crystal  space group  system  functional  remark  result  observed
Hf4ZnGaN2  #187  -  r2SCAN  -  lattice constant a 3.207 Å; lattice constant c 13.78 Å; density 11.86 g/cm³; mean distance to the nearest neighbour 2.390 Å  -
Al5C3N  #186  -  r2SCAN  -  lattice constant a 3.287 Å; lattice constant c 21.66 Å; density 3.031 g/cm³; mean distance to the nearest neighbour 1.921 Å  a = 3.28, c = 21.55 Å (E9_4), density = 3.039 g/cm³ (X-ray density, X-ray diffraction)
Mg2CdZnTe4  #121  +2% (001) biaxial strain  HSE06  -  lattice constant a 6.540 Å; lattice constant c 24.91 Å; density 4.594 g/cm³; mean distance to the nearest neighbour 2.740 Å; shortest distance from Te to its first shell of neighbours 2.690 Å; longest distance from Te to its first shell of neighbours 2.844 Å  -
Nb3WSi2C6  P3m1  -  r2SCAN  -  lattice constant a 3.235 Å; lattice constant c 16.82 Å; density 6.432 g/cm³; mean distance to the nearest neighbour 1.986 Å; shortest distance from C to its first shell of neighbours 1.891 Å; longest distance from C to its first shell of neighbours 2.117 Å  -
WV2C  #63  ε_[100] = +2%, uniaxial  r2SCAN  -  lattice constant a 3.085 Å; lattice constant b 8.625 Å; lattice constant c 6.849 Å; density 10.85 g/cm³; mean distance to the nearest neighbour 2.224 Å; shortest distance from V to its first shell of neighbours 2.166 Å  -
cubic palladium diselenide  -  -  r2SCAN  -  lattice constant a 6.236 Å; density 7.240 g/cm³; mean distance to the nearest neighbour 2.468 Å; shortest distance from Pd to its first shell of neighbours 2.616 Å; longest distance from Pd to its first shell of neighbours 2.616 Å  PdSe2 (distorted pyrite-type orthorhombic, Pbca): density = 6.77 g/cm³
alpha-nitrogen  #205  at 2 GPa  HSE06+D3  -  lattice constant a 5.135 Å; density 1.375 g/cm³; mean distance to the nearest neighbour 1.101 Å; shortest distance from N to its first shell of neighbours 1.101 Å; longest distance from N to its first shell of neighbours 1.101 Å; change in volume -20.64 %  N2 (α, Pa-3) at ambient pressure: a = 5.644 Å; N2 (α, cubic, Pa-3) at ambient pressure: density = 1.02 g/cm³ (X-ray)
ordered Ta0.25Nb0.75As  #11  at 3 GPa  PBEsol  -  lattice constant a 7.821 Å; lattice constant b 4.915 Å; lattice constant c 7.953 Å; density 9.080 g/cm³; mean distance to the nearest neighbour 2.505 Å; mean distance from the As site to its first shell of neighbours 2.691 Å  -
CsZnCdBO3Cl2  R3  at 1.5 GPa  HSE06  -  lattice constant a 5.130 Å; lattice constant c 28.38 Å; density 3.393 g/cm³; mean distance to the nearest neighbour 1.962 Å; shortest distance from Cl to its first shell of neighbours 2.250 Å; longest distance from Cl to its first shell of neighbours 2.438 Å  -
orthorhombic AgCNS  #58  -  r2SCAN  -  lattice constant a 6.938 Å; lattice constant b 11.25 Å; lattice constant c 4.109 Å; density 3.437 g/cm³; mean distance to the nearest neighbour 1.541 Å  a = 7.043, b = 11.219, c = 4.083 Å (diffraction, on the paper's own axes); AgCNS (C2/c): density = 3.746 g/cm³
ScHf2VC4  P2/m  -1.5% biaxial strain in the (010) plane  r2SCAN  -  lattice constant a 5.409 Å; lattice constant b 3.226 Å; lattice constant c 5.465 Å; density 9.232 g/cm³; mean distance to the nearest neighbour 2.192 Å; shortest distance from C to its first shell of neighbours 2.135 Å  -
tetragonal zircon bismuth vanadate  -  ε_[001] = +2.25%, uniaxial  HSE06  -  lattice constant a 7.252 Å; lattice constant c 6.564 Å; density 6.232 g/cm³; mean distance to the nearest neighbour 1.820 Å; shortest distance from V to its first shell of neighbours 1.708 Å; longest distance from V to its first shell of neighbours 1.708 Å  unstrained BiVO4 (I41/amd): a = 7.307, c = 6.466 Å; unstrained BiVO4 (dreyerite, I41/amd): density = 6.25 g/cm³ (X-ray)
ordered Fe2Si1.5Ge1.5  #21  ε_[001] = -0.75%, uniaxial  r2SCAN  -  lattice constant a 7.616 Å; lattice constant b 7.654 Å; lattice constant c 8.569 Å; density 6.988 g/cm³; mean distance to the nearest neighbour 2.252 Å; shortest distance from Fe to its first shell of neighbours 2.228 Å  -
Li2TeCl6  #162  ε_[1-100] = +1.5%, uniaxial  HSE06+D3  -  lattice constant a 6.481 Å; lattice constant c 6.041 Å; density 2.702 g/cm³; mean distance to the nearest neighbour 2.542 Å; shortest distance from Li to its first shell of neighbours 2.555 Å; longest distance from Li to its first shell of neighbours 2.591 Å  -
TiMo3S2Te6  #156  at 3 GPa  r2SCAN+rVV10  -  lattice constant a 3.433 Å; lattice constant c 26.45 Å; density 7.167 g/cm³; mean distance to the nearest neighbour 2.622 Å; shortest distance from Te to its first shell of neighbours 2.693 Å; longest distance from Te to its first shell of neighbours 2.722 Å  -
AuCoO2  #194  ε_[0001] = -0.75%, uniaxial  HSE06  -  lattice constant a 2.897 Å; density 10.99 g/cm³; mean distance to the nearest neighbour 1.951 Å; mean transverse strain 0.221 %  -
Nb5MoSn2  #115  -3% (001) biaxial strain  r2SCAN  -  lattice constant a 5.098 Å; lattice constant c 5.392 Å; density 9.452 g/cm³; mean distance to the nearest neighbour 2.630 Å; shortest distance from Nb to its first shell of neighbours 2.480 Å; longest distance from Nb to its first shell of neighbours 3.285 Å  -
ordered W0.75Mo0.25O3  #25  +0.5% (010) biaxial strain  r2SCAN  -  lattice constant a 5.337 Å; lattice constant b 10.58 Å; lattice constant c 3.999 Å; density 6.171 g/cm³; mean distance to the nearest neighbour 1.820 Å; shortest distance from Mo to its first shell of neighbours 1.708 Å  -
Li2AgAsSeS3  #8  -  HSE06  -  lattice constant a 8.141 Å; lattice constant b 8.082 Å; lattice constant c 6.638 Å; density 3.553 g/cm³; mean distance to the nearest neighbour 2.303 Å; β of the conventional cell 127.3 °  -
MgNi2Te3  P6322  +0.8% biaxial strain in the (0001) plane  r2SCAN  -  lattice constant a 7.158 Å; lattice constant c 5.687 Å; density 6.902 g/cm³; mean distance to the nearest neighbour 2.736 Å; shortest distance from Te to its first shell of neighbours 2.692 Å; longest distance from Te to its first shell of neighbours 2.822 Å  -
H4MnO2Cl2  #12  ε_[001] = -3%, uniaxial  r2SCAN  not the ground state  lattice constant a 7.419 Å; lattice constant b 8.696 Å; lattice constant c 3.573 Å; density 2.356 g/cm³; mean distance to the nearest neighbour 1.380 Å; shortest distance from H to its first shell of neighbours 0.976 Å  H4MnO2Cl2 (C2/m): a = 7.406, b = 8.803, c = 3.688 Å (298 K, X-ray powder diffraction, on the paper's own axes); unstrained H4MnO2Cl2 (C2/m): density = 2.259 g/cm³ (298 K, X-ray diffraction)
Ba2PbTe3  #164  -1% (0001) biaxial strain  HSE06  -  lattice constant a 4.811 Å; lattice constant c 12.01 Å; density 5.962 g/cm³; mean distance to the nearest neighbour 3.399 Å; shortest distance from Te to its first shell of neighbours 3.318 Å; longest distance from Te to its first shell of neighbours 3.480 Å  -
C6H5NO2  #2  at 0.5 GPa  HSE06+D3  -  lattice constant a 6.244 Å; lattice constant b 7.047 Å; density 1.583 g/cm³; mean distance to the nearest neighbour 1.138 Å; shortest distance from C to its first shell of neighbours 1.078 Å; longest distance from C to its first shell of neighbours 1.494 Å  -
Ti8AgPdZn2  #139  ε_[001] = -1%, uniaxial  r2SCAN  -  lattice constant a 4.250 Å; lattice constant c 21.60 Å; density 6.195 g/cm³; mean distance to the nearest neighbour 2.770 Å; shortest distance from Ag to its first shell of neighbours 2.822 Å; longest distance from Ag to its first shell of neighbours 3.005 Å  -